Benchmark for CsTbS2 (R-3m)

Lattice constant a. Calculations give 4.057 Å with PBEsol. Experiment gives 4.102 Å.

Lattice constant c. Calculations give 23.75 Å with PBEsol. Experiment gives 24.004 Å.